InGaAsBi (space group Pmm2)
functional: PBEsol
theoretical E_gap: 0.00 eV

AgCu2Al (space group Cmmm)
functional: MS2
remark: doubtful: it includes the strain energy of another functional's geometry
E_f: -0.07 eV atom⁻¹

GaBN2 (space group P-4m2)
functional: AM05
E_f: -0.78 eV atom⁻¹

zinc-blende InAs (space group F-43m), -4.5% biaxial strain in the (001) plane
functional: MACE-MPA-0 (machine-learned potential)
minimum optical phonon frequency ω_min at the Γ point (imaginary modes negative): 209.7 cm⁻¹

TiSn3O8 (space group Immm), -4.5% uniaxial strain along [100]
functional: PBE
longest Ti–X distance (X = first-shell neighbor): 2.049 Å
average transverse strain: 1.628 %

AlCl3 (aluminum chloride) (space group C2/m), +0.75% biaxial strain in the (001) plane
functional: HSE06
theoretical E_gap: 6.59 eV

α-cesium tin iodide (space group Pm-3m)
functional: GW (G0W0@PBE)
theoretical E_gap: 0.82 eV

K3CrF7 (space group P4/mbm)
functional: SevenNet-l3i5 (machine-learned potential)
remark: without LO-TO splitting
top zone-centre optical mode: 562 cm⁻¹

Ga2AlSb3 (space group I-4m2), -1% biaxial strain in the (001) plane
functional: PBEsol
volume: 28.5 Å^3/atom

diamond cubic tin
functional: GFN1-xTB (tight binding)
remark: without LO-TO splitting
top zone-centre optical mode: 214 cm⁻¹
experiment: Sn (alpha (diamond cubic), Fd-3m): highest zone-centre phonon = 196.7 cm⁻¹ (film, 300 K, Raman mapping)

In2S3 (indium sulfide) (space group R-3c)
functional: LDA
volume: 21.5 Å^3/atom
experiment: volume = 21.83 Å³/atom (diffraction)

ordered Cd0.5Zn0.5O (space group R3m), at 6 GPa
functional: PBEsol
theoretical E_gap: 0.00 eV

zinc-blende silver bromide, +0.5% biaxial strain in the (001) plane
functional: GFN1-xTB (tight binding)
effective mass of electrons: 0.67 m0
experiment: unstrained AgBr (rocksalt, Fm-3m): electron mass = 0.288 m_e (polaron mass, cyclotron resonance)

HfVRe (space group Imma), -1% uniaxial strain along [100]
functional: PBEsol
unit-cell edge length a: 5.108 Å
b-axis length: 5.201 Å
cell length c: 7.326 Å
crystal density: 14.18 g cm⁻³
average nearest-neighbor distance: 2.716 Å
shortest bond length from V to its first coordination sphere: 2.554 Å

Mo4SSe7 (space group P3m1), -1.6% biaxial strain in the (0001) plane
functional: PBEsol
theoretical E_gap: 0.58 eV

ordered GeSe0.5Te0.5 (space group Pmn21), +2.25% shear strain between [001] and [010]
functional: GW (G0W0@PBEsol)
theoretical smallest valence-to-conduction band gap at the same k-point: 0.870 eV

In3Ga2AlP6 (space group P3m1)
functional: PET-MAD-S 1.6 (machine-learned potential)
remark: without LO-TO splitting
top zone-centre optical mode: 447 cm⁻¹

SiO2 (space group I41/amd), -2.4% uniaxial strain along [100]
functional: SevenNet-0+D3(BJ) (machine-learned potential)
total energy per atom referenced to zero strain: 6.453 meV atom⁻¹
uniaxial tensile stress (negative in compression): -10.07 GPa

Cu2Ge (space group P63/mmc), at 6 GPa
functional: PBE
volume: 13.2 Å^3/atom

ordered Ga0.5Al0.5N (space group P3m1), +2% uniaxial strain along [11-20], other dimensions held
functional: LDA
total energy per atom referenced to zero strain: 4.601 meV atom⁻¹
uniaxial tensile stress (negative in compression): 7.292 GPa

MoReC2Te2 (space group P2/m)
functional: SevenNet-l3i5 (machine-learned potential)
remark: doubtful: it relaxed to a cell whose proportions differ from the given one's by over 8%
minimum optical phonon frequency ω_min at the Γ point (imaginary modes negative): -396.9 cm⁻¹

ordered Cs0.5K0.5GeBr3 (space group Pm), on the lattice of CsRbGe2Br6
functional: r2SCAN
average nearest-neighbor distance: 2.708 Å
mean bond length between the K site and its 10 nearest neighbours: 3.717 Å

YSc2N3 (space group Cmcm), -0.75% uniaxial strain along [010]
functional: PBE
minimum optical phonon frequency ω_min at the Γ point (imaginary modes negative): -64.36 cm⁻¹

VPtSe4 (space group C2/m)
functional: PBE+D3(BJ)
volume: 20.0 Å^3/atom

CuCrO2 (space group R-3m)
functional: WC
remark: not the ground state
largest local spin magnetic moment μ_spin: 2.672 μB
experiment: ordered moment = 2.8 μB (for Cr, give or take 0.2, the largest moment of an elliptical helix, at 5 K, by neutron diffraction, on a single crystal)

MoWSe4 (space group P-6m2)
functional: LDA
theoretical smallest valence-to-conduction band gap at the same k-point: 1.341 eV
experiment: MoWSe4 (alloy, P63/mmc): smallest direct gap = 1.56 eV (optical absorption at room temperature)

SiC (space group P3m1)
functional: PET-MAD-S 1.6 (machine-learned potential)
volume: 10.6 Å^3/atom
experiment: SiC (R3m): volume = 10.35 Å³/atom (diffraction)

rutile SnO2 (space group P42/mnm), -0.75% biaxial strain in the (110) plane
functional: rigid-ion Morse (force field)
total energy per atom referenced to zero strain: 2.197 meV atom⁻¹
direction-averaged in-plane stress σip (positive for tension): -3.996 GPa

hexagonal elpasolite Cs2NaCrF6
functional: r2SCAN
theoretical lowest unoccupied minus highest occupied band energy on the Brillouin-zone sampling grid (can exceed the band gap, 0 if smaller than 0.1 eV): 3.29 eV

Se (space group P3121), -1.5% biaxial strain in the (0001) plane
functional: PBE+D3(BJ)
remark: doubtful
hole conductivity effective mass (directional harmonic mean): 0.251 m0
experiment: unstrained Se (trigonal, P3121): hole mass = 1.4 m_e (density-of-states)

LuYNi4Si4 (space group C2/m), -1.5% biaxial strain in the (001) plane
functional: SevenNet-l3i5 (machine-learned potential)
total energy per atom referenced to zero strain: 5.316 meV atom⁻¹
direction-averaged in-plane stress σip (positive for tension): -3.936 GPa

Mn2CoNi2 (space group I4mm)
functional: MACE-MPA-0 (machine-learned potential)
second-order elastic constant C44: 130.6 GPa
Voigt-Reuss-Hill Poisson ratio ν_VRH: 0.299
isotropic aggregate VP: 5.901 km s⁻¹
S-wave velocity of the polycrystalline material: 3.157 km s⁻¹
Debye temperature from elastic constants: 472.8 K